{"formula": "MoRu3Si2", "sg": "P4/mmm, tetragonal", "xc": "DFT (LDA)", "cell volume per atom [Å^3/atom]": 12.8}
{"formula": "GeS2", "sg": "I-42d, tetragonal", "case": "under 2 GPa", "xc": "DFT-PBEsol", "cell volume per atom [Å^3/atom]": 21.3, "measured": "GeS2 (I-42d) at ambient pressure: volume = 22.88 Å³/atom (diffraction)"}
{"formula": "Cs2ThCl4IBr", "sg": "Cm, monoclinic", "xc": "DFT-PBEsol", "cell volume per atom [Å^3/atom]": 36.6}
{"formula": "ordered In0.25Al0.75As0.25P0.75", "sg": "Amm2, orthorhombic", "xc": "PET-OMat-S (machine-learned potential)", "cell volume per atom [Å^3/atom]": 22.8}
{"formula": "ordered Cd0.6Mg0.4Se0.4Te0.6", "sg": "R3m, rhombohedral", "xc": "DFT (r2SCAN)", "cell volume per atom [Å^3/atom]": 31.9}
{"formula": "LaYBi2", "sg": "R-3m, rhombohedral", "case": "biaxially strained by +0.5% in the (10-10) plane", "xc": "DFT (r2SCAN)", "cell volume per atom [Å^3/atom]": 34.4}
{"formula": "ordered Mg0.25Cd0.75S", "sg": "P-43m, cubic", "case": "biaxially strained by -0.8% in the (001) plane", "xc": "DFT-PBEsol", "cell volume per atom [Å^3/atom]": 24.0}
{"formula": "Hg3As2I2", "sg": "C2/m, monoclinic", "case": "under 2 GPa", "xc": "r2SCAN+D3(BJ)+SOC", "cell volume per atom [Å^3/atom]": 28.9}